* Zn2Ba2PAsO(010) slab (Cm), 4.0 Å film: HSE06 VBM depth below vacuum 3.6 eV
* CuHf4P (P4/mcc), Zn_Cu defect, 1 in 4: HSE06 substitution energy -0.2 eV
* Ga2Ir3Fe (P4/mmm): mBEEF mean density of states in a window of roughly ±0.2 eV centred on EF 0.302 states/eV per atom, electron spin polarization in an energy window around EF -39.78 %, maximum local spin moment 3.335 μB
* BaMgH4 (Cmcm): HSE06 volume 13 Å^3/atom
* Ga2MoNb2 (P4/mbm), neutral H_i defect, 30-atom cell, from the pure elements: r2SCAN+D3(BJ)-ATM E_form -0.4 eV
* alpha-nickel molybdate: DD-RSH-CAM calculated max. energy gap near EF 5.142 eV, calculated energy gap between occupied and unoccupied states 5.142 eV, maximum local spin moment 1.824 μB; vs observed: band gap 2.0 eV, ordered moment 1.62 μB (for Ni, 1.5 K, neutron powder diffraction)
* Ag6Sn5 (C2/c), neutral Sn vacancy (site 3 of 3), 44-atom cell, Sn-rich: r2SCAN E_form 0.7 eV
* Pd3Te4 (C2/m): HISS mean density of states in a window of roughly ±0.4 eV centred on EF 0.376 states/eV per atom
* Mo2WTa2 (Fmm2): r2SCAN unit-cell edge length a 3.202 Å, b 4.599 Å, lattice constant c 22.42 Å, ρ_calc 14.84 g/cc, mean NN distance 2.733 Å, separation of the closest pair of atoms 2.690 Å
* Al2PSb (Pmc21): PBEsol formation energy -0.3 eV atom⁻¹
* α-tungsten diphosphide(010) slab, 4.7 Å film: HSE06 vacuum work function 5.0 eV
* Co2V2O7 (C2/m): r2SCAN volume 12 Å^3/atom; vs observed: Co2V2O7 (P21/c): volume 11.71 Å³/atom (diffraction)
* ZnBeS2 (P-4m2): r2SCAN unit-cell edge length a 3.609 Å, lattice constant c 5.189 Å
* Ti2GeSi3(110) slab (Pmm2), 9.0 Å film: r2SCAN+D3(BJ)+SOC (remark: doubtful) mean density of states in a window of roughly ±0.2 eV centred on EF 0.569 states/eV per atom
* Ni5V(110) slab (C2/m), 9.4 Å film: HSE06 mean density of states in a window of roughly ±0.2 eV centred on EF 0.498 states/eV per atom
* Ir2Si (Pnma), Ru_Ir defect (site 1 of 2), 1 in 16: PBEsol mean density of states in a window of roughly ±0.4 eV centred on EF 0.464 states/eV per atom